In the lab, Ag (Fm-3m) shows a volume of 17.06 Å³/atom (diffraction). At the PET-OMAD-S (machine-learned potential) level, Ag (space group Im-3m) shows a volume per atom of 16.7 Å³ per atom. According to HSEsol, a trigonal Al₃NPAs(112̄0) slab (space group #156) (slab thickness = 7.3 Å) has an electron affinity (EA) of 3.72 eV. At the bond-order (force field) level, tetragonal ZnCdTe₂ (space group #115) shows a volume per atom of 30.6 Å³ per atom. According to PBEsol, CrNi3 (space group P-6m2) has a volume per atom of 10.5 Å³ per atom. At the PBE level, an orthorhombic BiSbTe₃(100) slab (space group #71) (slab thickness = 6.8 Å) shows a γ_surf of 0.18 J/m2. At the r2SCAN level, a neutral Mg monovacancy (VMg) (site 1 of 3) in monoclinic Mg₅ZnS₆ (space group #12) (24-site supercell) shows a mean radial shift ⟨Δr⟩ of the defect's first neighbours (negative if inward) of 0.042 Å and a max. displacement of host atoms of 0.060 Å. According to AM05, rhombohedral Mn₃CuC (space group #166) has a net spin moment of 1.29 μB/atom. According to PBE+D3(BJ), a neutral Se monovacancy (VSe) in monoclinic HfSnS₂Se₂ (space group #10) (24-atom simulation cell, +0.5% equibiaxial strain parallel to (100)) has a mean radial shift ⟨Δr⟩ of the defect's first neighbours (negative if inward) of 0.156 Å and a max. displacement of host atoms of 0.401 Å. Experimentally, Sr2TiO4 (I4/mmm) has an optical gap of 3.46 eV (from a Tauc plot for an indirect gap, at an unstated temperature, by diffuse reflectance, on a powder). According to SCAN, Bi at the Ti position (BiTi) in Ruddlesden-Popper Sr₂TiO₄ (space group #139) (1 out of 5) has a theoretical widest gap in the density of states around E_F of 1.613 eV and a theoretical energy of the lowest unoccupied state relative to the highest occupied state of 0.546 eV. According to LDA, a sheet of InGaS2 (space group P63mc) (1 layer) (remark: doubtful: it includes the strain energy of another functional's geometry) has a formation energy of -0.60 eV atom⁻¹. At the AM05 level, a neutral Si monovacancy (VSi) (site 1 of 3) in tetragonal Lu₂Si₄TaNbO₁₆ (space group #115) (24-site supercell) shows a theoretical widest gap in the density of states around E_F of 2.624 eV and a theoretical energy of the lowest unoccupied state relative to the highest occupied state of 0.642 eV. According to PET-OMat-S (machine-learned potential), Ag at the Hg position (AgHg) (next to 3 Sb) in hexagonal K₂Hg₂BiSb (space group #187) (1 out of 8) has a substitutional energy of 0.28 eV. At the PBE level, a rhombohedral AgCrS₂(112̄0) slab (space group #160) (slab thickness = 6.9 Å) shows a largest local magnetic moment (spin contribution) of 2.943 Bohr magnetons. According to r2SCAN, a neutral Sn monovacancy (VSn) in orthorhombic Sn₂GeSi₅ (space group #35) (32-site supercell) has a mean radial shift ⟨Δr⟩ of the defect's first neighbours (negative if inward) of -0.388 Å and a max. displacement of host atoms of 0.620 Å. At the PBE level, Ir at the Os position (IrOs) in rhombohedral OsAgS₃ (space group #161) (1 out of 6) shows a cell length a of 6.287 Å, a unit-cell parameter c of 15.98 Å, a mean dopant–neighbour distance over the 6 closest atoms of 2.425 Å and a change in average atomic volume of 0.189 %. According to r2SCAN, Ga at the Cd position (GaCd) (next to 4 Te) in orthorhombic Mg₂Cd₂STe₃ (space group #25) (1 out of 8) (remark: doubtful) has a substitutional energy of 1.17 eV. According to LDA (VWN), a film with its surfaces parallel to the (111) planes of LuGa₃ (thickness ≈ 10 Å, Tl substituted for the outermost Ga) has an electronic density of states near the Fermi level (within about 0.2 eV) of 0.468 states/eV per atom. According to PBE+D3(BJ), an atomically thin sheet of monoclinic MgZnCl₄ (space group #12) (2L) has an electron affinity (EA) of 3.37 eV. According to LDA, Si at the B position (SiB) (site 1 of 5) in monoclinic Al₃B₅As₈ (space group #8) (10% Si-doped) has an electronic density of states near the Fermi level (within about 0.4 eV) of 0.133 states/eV per atom. According to MACE-MPA-0 (machine-learned potential), hexagonal ThAl₃ (space group #194) has a modulus of rigidity (Hill average) of 42.35 GPa, a Young's modulus (Voigt–Reuss–Hill average) of 111.1 GPa, a single-crystal elastic constant C11 of 135.5 GPa, a single-crystal elastic constant C12 of 75.74 GPa, a single-crystal elastic constant C13 of 75.40 GPa and a single-crystal elastic constant C33 of 163.9 GPa. At the PBE level, rhombohedral GaAl₄P₅ (space group #160) shows a cell length a of 3.894 Å, a unit-cell parameter c of 47.67 Å, a mass per unit volume of 2.647 g/cm^3, a mean nearest-neighbour (NN) spacing of 2.383 Å and a smallest interatomic separation of 2.380 Å. According to PBE+D3(BJ), α-NaAlO₂ (space group #166) ((0001) biaxial strain ε_∥ = +1.2%, ordered-cell indexing) has a theoretical widest gap in the density of states around E_F of 4.472 eV and a theoretical energy of the lowest unoccupied state relative to the highest occupied state of 4.472 eV. According to optB88-vdW, monoclinic FeNiS₄ (space group #10) has a theoretical energy band gap of 0.00 eV. At the LDA level, an orthorhombic GeSi₇(010) slab (space group #35) (d_slab = 19.0 Å, hydrogen termination) shows an ionisation energy of 4.52 eV. At the WC level, a neutral Al-on-Rh antisite (AlRh) in cubic Ru₃RhAl₄ (space group #229) (32-site supercell) (remark: doubtful) shows an electronic density of states near the Fermi level (within about 0.4 eV) of 0.634 states/eV per atom. At the r2SCAN+D3(BJ) level, monoclinic MoReS₄ (space group #9) shows an average interlayer spacing of 6.106 Å. At the PBEsol level, a rhombohedral InF₃(112̄0) slab (space group #167) (slab thickness = 13.5 Å) shows a mean nearest-neighbour (NN) spacing of 2.046 Å, a distance between the top and bottom atomic planes of the slab of 13.67 Å and a smallest interatomic separation of 1.928 Å. At the MACE-MPA-0 (machine-learned potential) level, orthorhombic Si₅CGe₄ (space group #44) shows a modulus of rigidity (Hill average) of 35.01 GPa and a Young's modulus (Voigt–Reuss–Hill average) of 90.15 GPa. According to PBE, trigonal Nb₃Mo₃Al₂C₄ (space group #164) has an electronic density of states near the Fermi level (within about 0.4 eV) of 0.492 states/eV per atom. According to PBEsol, a substitutional P impurity (PSi) in c-Si (1 out of 54) (remark: doubtful) has a substitutional energy of 0.11 eV. Experiment gives LaIrGe3 (I4mm) a = 4.434 Å (single crystal, 300 K, single-crystal X-ray diffraction). According to r2SCAN, tetragonal LaIrGe₃ (space group #107) has a cell length a of 4.448 Å, a unit-cell parameter c of 10.10 Å, a mass per unit volume of 9.127 g/cm^3, a mean nearest-neighbour (NN) spacing of 2.595 Å and a smallest interatomic separation of 2.407 Å. At the PBE level, an orthorhombic MgSiN₂(010) slab (space group #33) (slab thickness = 6.5 Å) shows an ionisation energy of 5.40 eV.